Simulation summary

crystal & symmetry & case & method & remark & result & lab value \\
\hline
rhombohedral MgCdZn$_3$Se$_5$ & R3m, no. 160 & - & GW (G0W0 from PBE) & - & calculated band-gap energy 2.03 eV & - \\
tetragonal ordered AlAs$_{0.5}$Sb$_{0.5}$ & P$\bar{4}$m2, no. 115 & - & PBEsol & - & elastic constant C$_{13}$ 46.39 GPa; elastic constant C$_{33}$ 91.85 GPa; elastic constant C$_{44}$ 42.20 GPa; Poisson's ratio from the Hill-averaged bulk and shear moduli 0.272; hardness (Vickers, empirical estimate) 5.010 GPa; polycrystalline longitudinal sound velocity 5.145 km s⁻¹ & - \\
rhombohedral CdInPSe & R3m, no. 160 & - & LMBJ & - & conduction-band effective mass 0.13 m₀ & - \\
rhombohedral SnSi$_6$C$_7$ & R3m, no. 160 & - & HISS+SOC & - & calculated minimum direct band gap 3.952 eV & - \\
monoclinic ScGaAl$_2$N$_4$ & Pm, no. 6 & -1.5% biaxial strain parallel to (100), zero out-of-plane strain & PET-OMat-S (machine-learned potential) & - & strain energy 7.159 meV atom⁻¹; average in-plane stress (σ$_{xx}$ + σ$_{yy}$)/2 (tensile > 0) -6.662 GPa & - \\
RhPt4Al5 & P4/m & - & PBEsol & - & bulk modulus B$_0$ 194 GPa & - \\
orthorhombic Au$_6$LiAg & Cmmm, no. 65 & uniaxial strain ε = +0.75% along [010] & HSE06 & - & V/N 17.1 Å³/atom & - \\
CaC2-II & C2/c & - & HSE06 & - & calculated minimum direct band gap 4.003 eV & - \\
ScBiSe3 & P21/m & - & r2SCAN & without LO-TO splitting & highest Γ-point phonon frequency 273 cm^-1 & - \\
trigonal RbScZnCl$_6$ & P312, no. 149 & - & r2SCAN & doubtful & hole conductivity effective mass (directional harmonic mean) 4.312 m₀ & - \\
monoclinic BaCoSO & P2$_1$/m, no. 11 & - & HSE06 & - & cell length a 3.992 Å; b-axis length 6.098 Å; unit-cell parameter c 6.703 Å; density ρ 5.208 g/cc; nearest-neighbor distance averaged over all atoms 2.283 Å; β (conventional cell) 107.3 ° & - \\
tetragonal NaLaHfO$_4$ & P4/nmm, no. 129 & - & WC & - & calculated minimum direct band gap 3.388 eV & - \\
monoclinic sulfuric acid (H$_2$SO$_4$) & C2/c, no. 15 & pressurized to 3 GPa & r2SCAN+D3(BJ) & - & V/N 9.3 Å³/atom & H2SO4 (C2/c) at ambient pressure: volume 11.15 Å³/atom (diffraction) \\
InGa6P5As2 & R3m & - & r2SCAN & without LO-TO splitting & highest Γ-point phonon frequency 382 cm^-1 & - \\
monoclinic Ba$_2$AgAuSb$_2$ & Pc, no. 7 & uniaxial strain ε = +1% along [100] & SevenNet-0 (machine-learned potential) & - & V/N 32.8 Å³/atom & - \\
rhombohedral In$_3$Al$_2$AsSb$_4$ & R3m, no. 160 & pressurized to 1.5 GPa & r2SCAN & - & volume change -2.778 % & - \\